C18H10F4 (P-1): calculated and measured properties

Volume
- calculated, r2SCAN+rVV10: 9.7 Å³/atom
- expt.: 10.46 Å³/atom (296 K, diffraction)